{"formula": "Ga₂Cr₂YC", "sg": "P4/mmm", "xc": "DFT (PBEsol)", "average volume per atom [Å^3/atom]": 14}
{"formula": "Nb₄Ta₃", "sg": "I4/mmm", "case": "+0.75% (110) biaxial strain", "xc": "HSEsol", "average volume per atom [Å^3/atom]": 18}
{"formula": "Cu₆NbTi₂", "sg": "P6/mmm", "xc": "DFT (r2SCAN)", "intrinsic resistivity at 300 K [micro-ohm cm]": 20}
{"formula": "MgTe", "sg": "F-43m", "case": "+2% uniaxial strain along [001]", "xc": "LAK", "total energy per atom referenced to zero strain [meV/atom]": 1.137, "axial stress under uniaxial loading (tensile positive) [GPa]": 0.543}
{"formula": "K2AuAs", "sg": "Cmcm", "xc": "DFT (r2SCAN)", "remark": "doubtful", "ε_∞ (isotropic average)": 6.453, "mean long-wavelength refractive index": 2.540}
{"formula": "Nb2S5", "sg": "C2/c", "xc": "DFT (r2SCAN)", "average volume per atom [Å^3/atom]": 23}
{"formula": "ZnSe", "sg": "P3m1", "case": "constrained to the ZnS lattice", "xc": "RS-DDH", "computed E_g^dir [eV]": 3.096, "observed": "unstrained ZnSe (F-43m): band gap 2.58 eV (298 K)"}
{"formula": "Ga2AlN3", "sg": "P3m1", "xc": "DD-RSH-CAM", "computed bandgap energy [eV]": 4.1, "observed": "Ga2AlN3 (alloy, P63mc): band gap 4.09 eV (film, photoluminescence peak)"}